First-principles data

At the r²SCAN level, ZrAl2SrO6 in #155 (remark: without LO-TO splitting) shows a highest zone-center phonon frequency of 797 cm⁻¹. According to PET-MAD-S 1.6 (machine-learned potential), Pb2ZrTiO6 (lead zirconate titanate 50/50) in #25 ((010)-plane biaxial strain: +1.2%) has a volume of 14.0 Å³ per atom. At the r²SCAN level, a two-dimensional (2D) nanosheet of FeNiPBr (in-plane uniaxial ε = +1.6%, ⊥ shortest lattice translation, other dimensions kept constant) (remark: doubtful) shows a work function of 4.88 eV. According to HSE06@PBE, a two-dimensional (2D) nanosheet of GaTe (gallium monotelluride) has an ionization potential of 5.66 eV. At the rSCAN level, ZnCd5S5Se in #157 shows a mean electron effective mass of 0.15 electron masses. According to GGA-PBE, NiCu in I41/amd has a volume of 11.4 Å³ per atom. At the GGA-PBEsol level, hexagonal close-packed palladium shows an elastic constant C13 of 146.6 GPa, an elastic constant C33 of 301.1 GPa, an elastic constant C44 of 32.29 GPa, a Poisson's ratio (Hill average) of 0.398, a longitudinal speed of sound in a polycrystal of 4.648 km/s and a transverse speed of sound in a polycrystal of 1.913 km/s. When Pd (Fm-3m) is measured, the Poisson's ratio is 0.3893 (298 K, quasi-isotropic) and the longitudinal speed of sound is 4.68 km/s (polycrystal). When Pd (fcc, Fm-3m) is measured, the transverse speed of sound is 1900 m/s. According to PBE+D3(BJ), ordered WS1.5Te0.5 in #44 (-0.5% [100] uniaxial strain) has a longest distance from Te to its first shell of neighbours of 2.716 Å and a mean transverse strain of 0.082 %.